{"formula": "MgCdS2", "sg": "R-3m", "case": "+1.5% biaxial strain in the (0001) plane", "xc": "PET-OMat-S (machine-learned potential)", "strain energy [meV per atom]": 3.587, "mean in-plane normal stress in the tension-positive convention [GPa]": 1.941}
{"formula": "copper cobalt manganese fluoride (CuCoMnF6)", "sg": "P-31c, #163", "xc": "r²SCAN", "total magnetic moment per atom [μB per atom]": 0.11}
{"formula": "potassium sodium hydride (KNaH2)", "sg": "P4/mmm, #123", "xc": "DFT-LDA", "length of lattice vector a [Å]": 3.647, "cell parameter along the c axis [Å]": 5.150, "ρ [g cm⁻³]": 1.554, "mean nearest-neighbor separation [Å]": 2.575, "d_min(Na–first shell) [Å]": 2.575, "longest Na–neighbour distance in the first coordination sphere [Å]": 2.579}
{"formula": "nitratine (NaNO3)", "sg": "R-3c, #167", "case": "-1% biaxial strain in the (0001) plane", "xc": "GGA-PBE", "calculated bandgap energy [eV]": 2.95}
{"formula": "bcc Ti", "xc": "r²SCAN", "density of electronic states g(E) within roughly 0.2 eV on either side of the Fermi level [states/eV per atom]": 2.223, "⟨vF⟩ [10⁵ m/s]": 3.026}
{"formula": "intermetallic IrCo", "sg": "R-3m, #166", "case": "-1% biaxial strain in the (0001) plane", "xc": "GGA-PBEsol", "density of electronic states g(E) within roughly 0.4 eV on either side of the Fermi level [states/eV per atom]": 1.273, "largest local magnetic moment (spin contribution) [μB]": 1.411, "strain energy [meV per atom]": 5.878, "mean in-plane normal stress in the tension-positive convention [GPa]": -7.621}
{"formula": "cubic perovskite PbSnO3", "xc": "MS2", "remark": "doubtful", "directionally averaged hole effective mass (harmonic mean) [m₀]": 1.450}
{"formula": "Sc3GaAl2N6", "sg": "P3m1", "xc": "PET-OMat-S (machine-learned potential)", "E_form [eV atom⁻¹]": -1.35}
{"formula": "zinc indium oxide (ZnIn2O4)", "sg": "I4/mmm, #139", "case": "on the lattice of ZnLa2O4", "xc": "r²SCAN", "calculated bandgap energy [eV]": 0.00}
{"formula": "Mg4SSeTe2", "sg": "P3m1, #156", "xc": "mBJ", "directionally averaged hole effective mass (harmonic mean) [m₀]": 0.658}
{"formula": "niobium tungsten silicide (NbW2Si6)", "sg": "C222, #21", "case": "+3% uniaxial strain along [100]", "xc": "r²SCAN", "calculated bandgap energy [eV]": 0.00}
{"formula": "indium aluminum phosphide (InAl2P3)", "sg": "Cmc2_1, #36", "case": "-0.75% biaxial strain in the (001) plane", "xc": "GGA-PBE", "calculated bandgap energy [eV]": 1.84}
{"formula": "B1 VC", "xc": "GGA-PBE", "volume [Å³ per atom]": 9.0, "measured": "volume = 9.14 Å³/atom (diffraction)"}
{"formula": "V2SeS", "sg": "Pmmn, #59", "case": "+0.8% biaxial strain in the (010) plane", "xc": "GGA-PBEsol", "density of electronic states g(E) within roughly 0.2 eV on either side of the Fermi level [states/eV per atom]": 0.871, "strain energy [meV per atom]": 1.161, "mean in-plane normal stress in the tension-positive convention [GPa]": 1.646}
{"formula": "CaCu5-type LaNi5", "sg": "P6/mmm", "case": "+3% biaxial strain in the (11-20) plane", "xc": "GGA-PBEsol", "relative change in the (11-20) interplanar spacing [%]": -2.740}
{"formula": "hafnium zirconium oxide (HfZrO4)", "case": "2D sheet, -1% uniaxial strain in its plane, at right angles to a shortest lattice vector", "xc": "PET-MAD-S 1.6 (machine-learned potential)", "min. optical phonon freq. at Γ (imag. as negative) [cm-1]": 54.42}
{"formula": "intermetallic CoCu2", "sg": "I4/mmm, #139", "xc": "MEAM (force field)", "arithmetic mean of the Voigt and Reuss shear moduli [GPa]": 61.95, "Hill-averaged Young's modulus [GPa]": 164.5, "C11 [GPa]": 254.5, "C12 [GPa]": 81.38, "C13 [GPa]": 136.5, "C33 [GPa]": 216.1}
{"formula": "In4TeSe2S", "sg": "Fmm2, #42", "case": "-3% biaxial strain in the (001) plane, other dimensions held", "xc": "r²SCAN", "mean nearest-neighbor separation [Å]": 2.762, "d_min(In–first shell) [Å]": 2.483, "longest In–neighbour distance in the first coordination sphere [Å]": 3.487}
{"formula": "intermetallic MnCuZnAl", "sg": "P4mm, #99", "case": "at 8 GPa", "xc": "RPBE", "density of electronic states g(E) within roughly 0.2 eV on either side of the Fermi level [states/eV per atom]": 0.423, "⟨vF⟩ [10⁵ m/s]": 4.501, "spin polarization around the Fermi energy [%]": -25.47, "largest local magnetic moment (spin contribution) [μB]": 2.428}
{"formula": "W4S3Se5", "sg": "P3m1, #156", "case": "+2% biaxial strain in the (0001) plane, other dimensions held", "xc": "PBE+D3(BJ)", "mean nearest-neighbor separation [Å]": 2.487, "d_min(Se–first shell) [Å]": 2.538, "longest Se–neighbour distance in the first coordination sphere [Å]": 2.548}
{"formula": "barium lanthanum niobium oxide (Ba2LaNbO6)", "sg": "Fm-3m, #225", "xc": "HSEsol", "calculated bandgap energy [eV]": 4.39}
{"formula": "AlB2-type ZrB2", "sg": "P6/mmm", "xc": "TPSS", "density of electronic states g(E) within roughly 0.2 eV on either side of the Fermi level [states/eV per atom]": 0.104}
{"formula": "RbLiH2O2", "sg": "Pm, #6", "xc": "MACE-MPA-0 (machine-learned potential)", "E_form [eV atom⁻¹]": -1.47}
{"formula": "InAlPSb", "sg": "P3m1", "xc": "DFT-LDA", "volume [Å³ per atom]": 26.4}
{"formula": "In2AlN3", "sg": "P-3m1", "case": "+2.4% uniaxial strain along [11-20]", "xc": "WC", "average electron effective mass [m₀]": 0.13}
{"formula": "intermetallic PdIrCo4Pt2", "sg": "P2/m, #10", "xc": "r²SCAN", "density of electronic states g(E) within roughly 0.2 eV on either side of the Fermi level [states/eV per atom]": 0.813, "spin polarization around the Fermi energy [%]": -62.14, "largest local magnetic moment (spin contribution) [μB]": 2.076}
{"formula": "WSeTe", "case": "2D sheet, +2.4% biaxial strain in its plane", "xc": "r2SCAN+rVV10", "calculated bandgap energy [eV]": 1.11}
{"formula": "orthorhombic perovskite MgGeO3", "case": "-0.5% biaxial strain in the (001) plane", "xc": "SevenNet-l3i5 (machine-learned potential)", "strain energy [meV per atom]": 0.566, "mean in-plane normal stress in the tension-positive convention [GPa]": -1.914}
{"formula": "SiO2", "sg": "P6_222, #180", "case": "+1% uniaxial strain along [0001]", "xc": "WC", "calculated bandgap energy [eV]": 5.74, "measured": "unstrained SiO2 (phase not stated): band gap = 9.0 eV (indirect)"}
{"formula": "Cd5S2SeTe2", "sg": "I-4m2", "case": "+1.2% uniaxial strain along [001]", "xc": "GGA-PBE", "volume [Å³ per atom]": 30.8}
{"formula": "cesium thallium titanium chloride (CsTlTiCl6)", "sg": "P3m1, #156", "xc": "GGA-PBEsol", "C33 [GPa]": 11.89, "C44 [GPa]": 2.90, "VRH Poisson's ratio": 0.278, "polycrystalline longitudinal sound velocity [km/s]": 2.108, "transverse elastic wave velocity in the polycrystal [km/s]": 1.169, "θD from the mean sound velocity [K]": 128.1}
{"formula": "Ta2WCN2", "sg": "Pm, #6", "xc": "MACE-MPA-0 (machine-learned potential)", "remark": "doubtful: it relaxed to a cell whose proportions differ from the given one's by over 8%", "arithmetic mean of the Voigt and Reuss shear moduli [GPa]": 94.50, "Hill-averaged Young's modulus [GPa]": 254.2}